Calculated properties

Cs2RbInF6 (space group Fm-3m)
functional: PBE0
calculated lowest direct bandgap: 8.716 eV

ordered Ga1.5Al0.5O3 (space group Cm), [001] axis strained uniaxially by +0.75%
functional: HSE06@PBE
calculated lowest direct bandgap: 4.279 eV
measured: Ga1.5Al0.5O3 (alloy, monoclinic beta, C2/m): band gap 5.15 eV (film, XPS energy loss onset)

In5AlN6 (space group P3m1)
functional: HSE06+D3(BJ)
calculated lowest direct bandgap: 0.771 eV

MgAl2ZrO6 (space group R32)
functional: HSE06@PBE
calculated lowest direct bandgap: 5.614 eV

Na2HgI4 (space group I-4)
functional: DFT-PBEsol
calculated lowest direct bandgap: 2.212 eV

Ba2ZrSnO6 (space group P4/mmm)
functional: HSE06@PBE
calculated lowest direct bandgap: 4.375 eV
measured: BaZr0.5Sn0.5O3 (alloy, Pm-3m): band gap 4.2 eV (UV-vis diffuse reflectance at room temperature)

TlGaSTe (space group Pm)
functional: DFT-r2SCAN
calculated lowest direct bandgap: 0.593 eV

MgZn3O4 (space group P3m1), +1.6% uniaxial strain along [1-100], other dimensions held
functional: DFT (LDA)
calculated lowest direct bandgap: 1.170 eV
measured: MgZn3O4 (alloy, P63mc): band gap 3.83 eV (film, optical absorption)

Sb4PO4I (space group C2/m)
functional: DFT-HSE06
calculated lowest direct bandgap: 0.581 eV

ordered Sn0.5Ge0.5Se0.5S1.5 (space group P1), [001] axis strained uniaxially by -1%
functional: r²SCANh
calculated lowest direct bandgap: 2.810 eV

2H-silver aluminate, +0.5% (0001) biaxial strain
functional: DFT-r2SCAN
calculated lowest direct bandgap: 3.171 eV

TiGeO4 (space group P-421m), constrained to the SnGeO4 lattice
functional: DFT-r2SCAN
calculated lowest direct bandgap: 1.763 eV

potassium bifluoride (space group I4/mcm), +2.4% (110) biaxial strain
functional: HSE06@PBE
calculated lowest direct bandgap: 9.538 eV

orthorhombic antimony selenide, -1.5% (100) biaxial strain
functional: r²SCAN+D4
calculated lowest direct bandgap: 1.080 eV
measured: unstrained Sb2Se3 (orthorhombic, Pnma): smallest direct gap 1.17 eV (298 K)

ordered Sr0.5Ba0.5ZrO3 (space group Amm2)
functional: PBEsol+U
calculated lowest direct bandgap: 3.468 eV

HfSSe (space group P3m1), +3% (0001) biaxial strain
functional: GW (G₀W₀@LDA)
calculated lowest direct bandgap: 2.301 eV

ordered AlAs0.5Sb0.5 (space group Pmn21), [010] axis strained uniaxially by -1.5%
functional: GLLB-SC
calculated lowest direct bandgap: 1.673 eV

zirconium triselenide (space group P21/m), [010] axis strained uniaxially by +2%
functional: PBE+D3(BJ)
remark: doubtful: the gap is so narrow that the bands may be crossed or inverted
calculated lowest direct bandgap: 0.509 eV

Te3MoO12 (space group P4/m)
functional: DFT-r2SCAN
calculated lowest direct bandgap: 1.500 eV

rocksalt gallium nitride
functional: PBE+D3(BJ)
calculated lowest direct bandgap: 2.638 eV
measured: GaN (wurtzite, P63mc): band gap 3.4 eV (optical)

silica (space group I41/amd)
functional: DFT-r2SCAN
calculated lowest direct bandgap: 7.942 eV
measured: SiO2 (P42/mnm): optical gap 8.75 eV (single crystal, 290 K, optical absorption threshold)

ordered WSe1.5Te0.5 (space group P3m1)
functional: PBE0@PBE
calculated lowest direct bandgap: 2.337 eV

GeSc2Te4, two-dimensional (2D) nanosheet
functional: DFT-PBE
calculated lowest direct bandgap: 1.194 eV

germanium monosulfide, two-dimensional (2D) nanosheet, constrained to the GeSe lattice
functional: DFT-HSE06
calculated lowest direct bandgap: 2.409 eV

zirconium disulfide (space group P-3m1)
functional: HSEsol
calculated lowest direct bandgap: 2.234 eV

ordered In0.75Ga0.25Te0.5S0.5 (space group P3m1), +1.5% (0001) biaxial strain
functional: PBE+D3
calculated lowest direct bandgap: 0.443 eV

ScInO3 (space group P63/mmc)
functional: GW (G₀W₀@PBEsol)
calculated lowest direct bandgap: 3.357 eV

Zr3Si3N8 (space group Imm2)
functional: HSE03
calculated lowest direct bandgap: 2.092 eV

LaYAl2O6 (space group P4/mmm)
functional: HSE06@PBE
calculated lowest direct bandgap: 5.021 eV

AlBN2 (space group R3m), at 10 GPa
functional: HSE06@PBE
calculated lowest direct bandgap: 5.381 eV

ordered MoS0.25Se0.25Te1.5 (space group Pm)
functional: rev-vdW-DF2
calculated lowest direct bandgap: 0.687 eV

Al5InN6 (space group P-3m1), +5.4% shear deformation between [1-100] and [0001]
functional: GW (G₀W₀@PBEsol)
calculated lowest direct bandgap: 4.757 eV